{"formula": "β-digallium triselenide", "case": "-1% (100) biaxial strain", "xc": "PET-MAD-S 1.6 (machine-learned potential)", "V/N [Å^3/atom]": 24.8, "experiment": "unstrained Ga2Se3 (Cc): volume 24.56 Å³/atom (diffraction)"}
{"formula": "Nd2HgGeO6", "sg": "P4/mmm", "xc": "MACE-MPA-0 (machine-learned potential)", "V/N [Å^3/atom]": 13.7}
{"formula": "Li7Sn2", "sg": "No. 65", "case": "under uniaxial strain of +0.5% in the [010] direction", "xc": "GGA-PBEsol", "V/N [Å^3/atom]": 17.3, "experiment": "unstrained Li7Sn2 (Cmmm): volume 17.84 Å³/atom (diffraction)"}
{"formula": "rock-salt ScP", "sg": "Fm-3m", "xc": "MACE-MPA-0 (machine-learned potential)", "V/N [Å^3/atom]": 18.7, "experiment": "volume 18.74 Å³/atom (diffraction)"}
{"formula": "NbZr3O8", "sg": "No. 139", "case": "pressurized to 3 GPa", "xc": "PET-OMAD-S (machine-learned potential)", "V/N [Å^3/atom]": 10.5}
{"formula": "NiVO3F2", "sg": "Cmcm", "xc": "PBE+U", "V/N [Å^3/atom]": 12.3}
{"formula": "Zr2NbO6", "sg": "No. 164", "case": "+2% (0001) biaxial strain", "xc": "GGA-PBE", "V/N [Å^3/atom]": 11.0}
{"formula": "LiAu3", "sg": "No. 139", "xc": "SevenNet-l3i5 (machine-learned potential)", "V/N [Å^3/atom]": 17.0, "experiment": "LiAu3 (Pm-3m): volume 15.68 Å³/atom (diffraction)"}